First-principles data

tetragonal NbRh₂Al intermetallic (P4/mmm, tetragonal) (on the lattice of MoRh2Al) was studied in r2SCAN+rVV10, where its ρλ perpendicular to the c-axis equals 7.953 10⁻¹⁶ Ω m² and its ρλ figure of merit for c-axis transport equals 8.448 10⁻¹⁶ Ω m².

Within LDA, triclinic CuInGeTe₃Se (P1, triclinic) is found to have an average volume per atom of 28.0 Å^3/atom.

Within PBEsol, trigonal GeSi₆C (P3m1, trigonal) (+1.5% biaxial strain in the (0001) plane) is found to have a lowest zone-center optical phonon frequency (negative if imaginary) of 62.20 1/cm.

Within HSE06, trigonal scandium copper sulfide (ScCuS₂) (P3m1, trigonal) is found to have a theoretical bandgap of 2.00 eV. Experiment gives it a band gap of 1.8 eV (optical absorption).

Within r2SCAN+D3(BJ), rhombohedral SiBiTe₃ (R3̄, rhombohedral) is found to have a directionally averaged hole effective mass (harmonic mean) of 0.613 m₀.

hexagonal HgCdSSe (P6₃mc, hexagonal) was studied in PET-OMat-S (machine-learned potential), where its lowest zone-center optical phonon frequency (negative if imaginary) equals 20.56 1/cm.

Within LDA, monoclinic Zr₂TiSnS₆Se₂ (Cm, monoclinic) (remark: doubtful: it includes the strain energy of another functional's geometry) is found to have an E_f of -1.22 eV/atom.

monoclinic SbGa₃Se₄TeS (Cm, monoclinic) was studied in r²SCAN, where its ω_max(Γ) of the simulation cell equals 327.1 1/cm.

orthorhombic Fe₂PtPd intermetallic (Cmmm, orthorhombic) was studied in BLYP, where its magnetic moment per atom equals 1.65 Bohr magnetons per atom.

Within PBEsol, tetragonal magnesium yttrium lanthanum oxide (MgYLa₂O) (P4/mmm, tetragonal) is found to have an average volume per atom of 24.4 Å^3/atom.

CuAgBi (P63mc) was studied in r²SCAN, where its average volume per atom equals 21.2 Å^3/atom.

aluminium antimonide was studied in AM05, where its E_f equals -0.11 eV/atom. Experimentally, it has a formation enthalpy of -50.2 kJ/mol (cubic, 298 K).

Within PBEsol, CdIn4P4Se (R3m) is found to have a theoretical bandgap of 0.42 eV.

Within optPBE-vdW, Hf2TiS3Se3 (P3m1) is found to have an E_f of -1.47 eV/atom.

orthorhombic gallium aluminum nitride (GaAl₂N₃) (Imm2, orthorhombic) was studied in SCAN+rVV10, where its theoretical bandgap equals 3.81 eV. When GaAl2N3 (alloy, P63mc) is measured, the band gap is 4.87 eV (film, optical transmittance and reflectance).

NbSiAs (P4/nmm) was studied in optB88-vdW, where its average volume per atom equals 16.7 Å^3/atom. Experiment gives NbSiAs (P4/nmm) a volume of 16.04 Å³/atom (diffraction).

tetragonal Sc₃MgIn₂ intermetallic (P4/mmm, tetragonal) was studied in PBEsol, where its E_f equals -0.36 eV/atom.

Within PET-OMAD-S (machine-learned potential), trigonal TaNbSi₂C₄ (P3m1, trigonal) is found to have a bulk modulus of 201 GPa.

Within PBEsol+D3(BJ), rhombohedral potassium lanthanum cesium iodide (KLaCs₂I₆) (R3, rhombohedral) (remark: doubtful) is found to have a directionally averaged hole effective mass (harmonic mean) of 2.430 m₀.

Within LDA, Bi2Te3-type indium sesquitelluride (+1.5% uniaxial strain along [11-20]) (remark: doubtful: the result may owe much to the strain of another method's geometry) is found to have a DOS near EF (about ±0.2 eV) of 0.324 states/eV per atom.

tetragonal strontium magnesium platinum germanide (SrMgPtGe₂) (I4̄m2, tetragonal) was studied in HSE12 (remark: without LO-TO splitting), where its top zone-centre optical mode equals 290 1/cm.

hexagonal SrMgAl₄ intermetallic (P6/mmm, hexagonal) (on the lattice of SrMgGa4) was studied in PBEsol, where its DOS near EF (about ±0.2 eV) equals 0.452 states/eV per atom, its polarization-averaged intraband plasma energy equals 6.178 eV, its ab-plane unscreened plasma frequency equals 6.725 eV, its unscreened plasma frequency along c equals 4.904 eV, its ⟨ρλ⟩ (orientational average) equals 11.22 10⁻¹⁶ Ω m² and its ρλ perpendicular to the c-axis equals 9.750 10⁻¹⁶ Ω m².

monoclinic ZnSiPSb (Cc, monoclinic) (-1.5% biaxial strain in the (001) plane) was studied in PBEsol+D3(BJ), where its strain-induced change in total energy equals 3.443 meV atom⁻¹ and its average in-plane stress (σxx + σyy)/2 (tensile > 0) equals -1.732 GPa.

monoclinic rubidium radium sulfide (Rb₂Ra₂S₃) (C2/m, monoclinic) was studied in PBEsol, where its Hill shear modulus equals 8.65 GPa, its E_VRH equals 22.75 GPa, its ω_max(Γ) of the simulation cell equals 208.1 1/cm, its polycrystalline Poisson's ratio ν (Hill average) equals 0.316, its vL (polycrystal) equals 2.806 km/s and its shear sound speed (polycrystalline) equals 1.456 km/s.